Formula & Symmetry & System & Theory & Result & experiment \\
\hline
La$_2$Ni$_3$PtSi$_4$ & P$\bar{4}$m2 & - & r²SCAN & lattice parameter a 4.091 Å; unit cell dimension c 9.877 Å; crystallographic density D$_x$ 7.646 g cm⁻³; mean nearest-neighbour (NN) spacing 2.546 Å; average distance between Si and its 4 nearest neighbours 2.398 Å & - \\
TaMoN & P4/nmm & Se atom occupying a N lattice site, 12.5% Se & r²SCAN & lattice parameter a 3.131 Å; unit cell dimension c 7.955 Å; average bond length at the dopant site (6 nearest neighbors) 2.453 Å; per-atom volume change ΔV/V$_0$ 5.404 % & - \\
SrAgO$_2$ & P4/mmm & Cu atom occupying an Ag lattice site, 1 in 8 & r²SCAN & lattice parameter a 4.169 Å; unit cell dimension c 3.365 Å; average bond length at the dopant site (4 nearest neighbors) 1.916 Å; per-atom volume change ΔV/V$_0$ -1.269 % & - \\
Fe$_3$Co$_4$NiB$_4$ & Cmm2 & - & r²SCAN & lattice parameter a 4.143 Å; unit-cell edge length b 7.205 Å; unit cell dimension c 7.062 Å & - \\
NaLiCO$_3$ & P$\bar{6}$2m & N atom occupying an O lattice site (5-fold site), 1 in 18 & HSE & lattice parameter a 8.305 Å; unit cell dimension c 3.391 Å; average nearest-neighbor distance at the doped site 1.307 Å; per-atom volume change ΔV/V$_0$ 0.789 % & - \\
La$_2$RuCo$_3$ & P6$_3$/mmc & Ag atom occupying a Ru lattice site, 1 in 6 & r²SCAN & lattice parameter a 5.172 Å; unit cell dimension c 8.608 Å; average bond length at the dopant site (6 nearest neighbors) 2.703 Å; per-atom volume change ΔV/V$_0$ 0.575 % & - \\
chalcopyrite ZnSnP$_2$ & I$\bar{4}$2d & Ag atom occupying a Sn lattice site, 1 in 8 & r²SCAN & lattice parameter a 5.645 Å; unit cell dimension c 11.20 Å; average bond length at the dopant site (4 nearest neighbors) 2.456 Å; per-atom volume change ΔV/V$_0$ -1.177 % & - \\
NpAl$_2$ & Fd$\bar{3}$m & Sr atom occupying a Np lattice site, 12.5% Sr & GGA-PBEsol & lattice parameter a 7.724 Å; average bond length at the dopant site (16 nearest neighbors) 3.291 Å; per-atom volume change ΔV/V$_0$ 2.809 % & - \\
Al$_2$BP$_2$As & P3m1 & Pb atom occupying an Al lattice site (site 4 of 4), 1 in 16 & r²SCAN & lattice parameter a 3.729 Å; unit cell dimension c 18.59 Å; average bond length at the dopant site (4 nearest neighbors) 2.592 Å; per-atom volume change ΔV/V$_0$ 1.530 % & - \\
1T-TaS$_2$ & - & - & r2SCAN+D3(BJ) & lattice parameter a 3.362 Å; unit cell dimension c 5.919 Å & a = 3.35, c = 5.9 Å (1T) \\
SrCu$_2$O$_3$ & Cmmm & - & r²SCAN & lattice parameter a 3.927 Å; unit-cell edge length b 11.48 Å; unit cell dimension c 3.512 Å & a = 3.931, b = 11.563, c = 3.493 Å (powder, diffraction, on the paper's own axes) \\
Nb$_2$Mo$_3$Se$_{10}$ & Cm & - & r2SCAN+D3(BJ) & lattice parameter a 12.95 Å; unit-cell edge length b 3.366 Å; unit cell dimension c 15.03 Å; crystallographic density D$_x$ 6.678 g cm⁻³; mean nearest-neighbour (NN) spacing 2.542 Å; angle between the a and c axes of the conventional cell 106.4 ° & - \\